- Rb2PtS2 (Immm): PET-OMat-S+D3(BJ) (machine-learned potential) V/N 25.8 Å3/atom; vs observed: volume 26.33 Å³/atom (diffraction)
- Sn2GeSi (P-4m2), +3.6% biaxial strain in the (001) plane, other dimensions held: DFT-PBEsol strain energy E<sub>s</sub> 26.43 meV per atom, avg. in-plane stress (+ = tension) 3.929 GPa
- Nb<sub>2</sub>B (No. 164): SevenNet-0 (machine-learned potential) c<sub>11</sub> 211.4 GPa, c<sub>12</sub> 133.9 GPa, c<sub>13</sub> 108.7 GPa, c<sub>33</sub> 155.8 GPa, c<sub>44</sub> -8.54 GPa
- CaC<sub>2</sub> (No. 139), biaxially strained by +0.8% in the (100) plane: HSE06@PBE computed minimum vertical band gap 3.645 eV
- 3R-AgInO<sub>2</sub>, biaxially strained by +2.4% in the (0001) plane: AM05 V/N 15.5 Å3/atom; vs observed: unstrained AgInO2 (R-3m): volume 14.63 Å³/atom (diffraction)
- Ta2RuAl5 (P4/mmm): LAK computed E<sub>g</sub> 0.00 eV
- vacancy-ordered double perovskite Rb<sub>2</sub>SnCl<sub>6</sub>, P = 0.5 GPa: DFT-PBEsol computed E<sub>g</sub> 2.37 eV; vs observed: Rb2SnCl6 (Fm-3m) at ambient pressure: optical gap 4.42 eV (powder, diffuse reflectance)
- L12 AgAu<sub>3</sub> (No. 221): PET-OMAD-S (machine-learned potential) formation energy -0.04 eV per atom
- SiGe (P-6m2): DFT-PBEsol compression modulus 82 GPa
- c-BP: GW (G0W0@PBE) computed E<sub>g</sub> 1.92 eV; vs observed: band gap 2.1 eV
- Al<sub>3</sub>AsSb<sub>2</sub> (No. 156), -3% strain applied along the [0001] axis: DFT-PBEsol electron effective mass m* 0.11 m_0
- HfSiC<sub>2</sub> (No. 160): MACE-MPA-0 (machine-learned potential) V/N 13.5 Å3/atom